DFT results

Calculations on BiCsSSe (R3m, No. 160) ((0001) plane strained biaxially by +1.6%) with DFT-HSE06 yield an electron effective mass of 0.22 m_e.
With DFT-HSE06, we obtain for the magnesium lead tin telluride MgPbSn$_2$Te$_4$ (Imma, No. 74) (Imma-ordered, unlike-pair fraction 62%) a calculated band gap of 0.0 eV.
Calculations on Ca2TiBiSe6 (R-3) with DFT-r2SCAN yield a volume of 27 Å³/atom.
With DFT (LDA), we obtain for PtCu3 (Pmm2) (remark: doubtful) a mean Fermi velocity of 6.446 10⁵ m/s.
Calculations on the indium carbide In$_4$C$_3$ (R$\bar{3}$m, No. 166) with SevenNet-0 (machine-learned potential) (remark: without LO-TO splitting) yield a highest zone-center phonon of 565 cm-1.
With DFT-r2SCAN, we obtain for Pt4Au2Ag3 (C2/m) a formation energy of 0.0 eV/atom.
Calculations on MnFe3PtNi3 (P-4m2) with DFT-r2SCAN yield a volume of 12 Å³/atom.
Calculations on AlIn3N4 (Amm2) with DFT-HSE06 yield a calculated band gap of 1.5 eV.
Calculations on As$_2$O$_3$ (arsenic(III) oxide) (R3m, No. 160) (ε_[1$\bar{1}$00] = -2%, uniaxial) with r2SCAN+D3(BJ) yield an electron effective mass of 1.24 m_e.
Measurements on PtP2 (Pa-3) find a volume of 15.40 Å³/atom (diffraction). With DFT-PBEsol, we obtain for pyrite-type platinum diphosphide (Pa$\bar{3}$, No. 205) a volume of 15 Å³/atom.
Calculations on LaTaO$_4$ (lanthanum tantalate) (Cmc2$_1$, No. 36) (ε_[100] = -1.5%, uniaxial) with DFT-r2SCAN yield a longest distance from Ta to its first shell of neighbours of 2.118 Å and a mean transverse strain of 0.535 %.
With PET-OMAD-S (machine-learned potential), we obtain for intermetallic Ag$_{12}$In$_3$Bi (Im$\bar{3}$m, No. 229) (uniaxial ε_[001] = -3.6%, ε$_⊥$ = 0) an energy relative to the unstrained cell of 8.491 meV/atom and a uniaxial stress, positive in tension of -4.275 GPa.
With DFT-PBEsol, we obtain for the indium bismuth selenide InBi$_2$Se$_4$ (Pbam, No. 55) a volume of 26 Å³/atom.
With DFT-r2SCAN, we obtain for C$_4$H$_{12}$I$_4$N$_2$ (P$\bar{1}$, No. 2) (at 4 GPa) a lowest optical phonon at the zone centre (negative if imaginary) of 49.20 cm⁻¹, a mean electronic relative permittivity of 4.814 and a long-wavelength refractive index (mean over directions) of 2.194.
With revTPSS, we obtain for BGa$_2$N$_3$ (Imm2, No. 44) (at 5 GPa) an electron effective mass of 0.27 m_e.
With DFT-HSE06, we obtain for intermetallic Ni$_3$Ga (I4/mmm, No. 139) (ε_[110] = +0.75%, uniaxial) a volume of 11 Å³/atom.
With DFT-PBEsol, we obtain for intermetallic Ag$_5$CoSn$_2$ (R3m, No. 160) a density of states within about 0.2 eV of the Fermi level of 0.496 states/eV per atom, a spin polarisation near the Fermi level of -28.36 % and a largest spin moment on one atom of 0.961 μB.
With DFT-PBEsol, we obtain for Mg3Hg4Se7 (R3m) a bulk modulus of 49 GPa.
With MACE-MPA-0 (machine-learned potential), we obtain for the calcium scandium oxide Ca$_3$Sc$_2$O$_6$ (I4/mmm, No. 139) a volume of 14 Å³/atom.
With PET-OMat-S (machine-learned potential), we obtain for stannite copper cadmium tin sulfide (I$\bar{4}$2m, No. 121) (ε_[110] = -1%, uniaxial) a volume of 22 Å³/atom.
With DFT-PBEsol, we obtain for Ti3C2Si (P63/mmc) a density of states within about 0.4 eV of the Fermi level of 0.303 states/eV per atom.
Calculations on intermetallic Nb$_2$AlW$_{12}$ (I4/m, No. 87) (sheared by +4.5% between the [110] and [001] axes) with DFT-HSE06 yield a density of states within about 0.4 eV of the Fermi level of 0.463 states/eV per atom, an energy relative to the unstrained cell of 11.25 meV/atom and a shear stress of 5.219 GPa.
With PET-OMAD-S (machine-learned potential), we obtain for Hf5ZrZn2O2 (Amm2) a volume of 16 Å³/atom.
Calculations on Y4SiGeTe2 (Imma) (Imma order with 46% unlike pairs) with DFT-PBEsol yield an energy relative to the P2/m order of 2.251 meV/atom.
With RS-DDH, we obtain for AlAsSSi (P3m1, No. 156) ((0001) plane strained biaxially by -0.5%) a calculated smallest direct gap of 2.853 eV and a median energy of the optical transitions of 5.712 eV.
With HISS, we obtain for Co7Ni5 (Pmm2) (+1% uniaxial strain along [001]) a magnetic moment of 1.6 μB/atom.
Calculations on Pb$_4$SSnTe$_4$ (I4/mmm, No. 139) (ε_[001] = -1.6%, uniaxial) with EV93 yield a calculated smallest direct gap of 0.581 eV.
Calculations on S$_2$SeY$_2$ (R$\bar{3}$m, No. 166) (in the unit cell of Bi$_2$S$_2$Se) with CAM-B3LYP yield a calculated smallest direct gap of 6.703 eV.
With DFT-PBEsol, we obtain for MgS$_3$Si (C2/c, No. 15) a formation energy of -0.9 eV/atom.
Calculations on intermetallic Rh$_8$Cu (I4/mmm, No. 139) with DFT-PBEsol yield a density of states within about 0.2 eV of the Fermi level of 1.669 states/eV per atom.
With SevenNet-l3i5+D3(BJ) (machine-learned potential), we obtain for Sr2PtH4 (I4/mmm) a shear modulus (Hill average) of 23.42 GPa, a Young's modulus (Hill average) of 59.27 GPa, an elastic constant C11 of 72.84 GPa, an elastic constant C12 of 30.57 GPa, an elastic constant C13 of 23.73 GPa and an elastic constant C33 of 77.40 GPa.
With DFT-r2SCAN, we obtain for Al$_3$AsB$_4$N$_6$ (R3m, No. 160) ((0001) plane strained biaxially by +0.8%) a reflectance at 589 nm of 12.06 %, a refractive index at 589 nm of 2.061, an extinction coefficient at 589 nm of 0.064, a refractive index at 193 nm of 2.911 and an extinction coefficient at 193 nm of 0.911.